{"formula": "alpha-GaPO4", "sg": "No. 152", "xc": "PET-OMAD-S+D3(BJ) (machine-learned potential)", "atomic volume [Å3/atom]": 12, "lab value": "volume = 12.60 Å³/atom (173 K, diffraction)"}
{"formula": "wurtzite InN", "sg": "No. 186", "case": "+1.5% uniaxial strain along [1-100]", "xc": "GFN1-xTB (tight binding)", "remark": "without LO-TO splitting", "maximum zone-center phonon frequency (no LO-TO splitting) [cm^-1]": 429, "lab value": "InN (F-43m): highest zone-centre phonon = 457 cm⁻¹ (film, Raman scattering)"}
{"formula": "tetragonal GeO2", "case": "+2% biaxial strain in the (100) plane, other dimensions held", "xc": "r²SCAN", "conduction-band effective mass [m₀]": 0.23}
{"formula": "lithium indium hafnium oxide (LiInHf2O6)", "sg": "No. 25", "case": "at 6 GPa", "xc": "rev-vdW-DF2", "remark": "doubtful", "directionally averaged hole effective mass (harmonic mean) [m₀]": 2.496}
{"formula": "niobium molybdenum sulfide (NbMoS3)", "sg": "No. 11", "case": "+0.75% shear strain between [001] and [010]", "xc": "WC", "near-Fermi-level density of states (DOS, window half-width ≈ 0.2 eV) [states/eV per atom]": 0.353}
{"formula": "hafnium niobium silicide (HfNb3Si8)", "sg": "No. 21", "xc": "PET-MAD-S 1.6 (machine-learned potential)", "E_form [eV atom⁻¹]": -0.5}
{"formula": "HfSnS4", "sg": "P-3m1", "case": "at 2 GPa", "xc": "GLLB-SC", "directionally averaged hole effective mass (harmonic mean) [m₀]": 0.630}
{"formula": "K3ClBr2", "sg": "P-6m2", "xc": "GGA-PBEsol", "E_form [eV atom⁻¹]": -1.9}
{"formula": "InAlSb2", "sg": "R-3m", "xc": "GGA-PBEsol", "atomic volume [Å3/atom]": 25}
{"formula": "CsCl-type LuIr", "xc": "SevenNet-0 (machine-learned potential)", "v_L (polycrystal) [km/s]": 3.455, "transverse acoustic velocity v_T in polycrystalline form [km/s]": 1.391, "elastic Debye temperature θ_D [K]": 176.1, "lab value": "Debye temperature = 254.7 K (cubic, CsCl type, calorimetric, relaxation calorimetry)"}
{"formula": "KSrCO3F", "sg": "P-6m2", "xc": "r²SCAN", "remark": "without LO-TO splitting", "maximum zone-center phonon frequency (no LO-TO splitting) [cm^-1]": 1441}
{"formula": "BaTaS3", "sg": "P63/mmc", "xc": "GGA-PBE", "atomic volume [Å3/atom]": 24, "lab value": "volume = 23.31 Å³/atom (diffraction)"}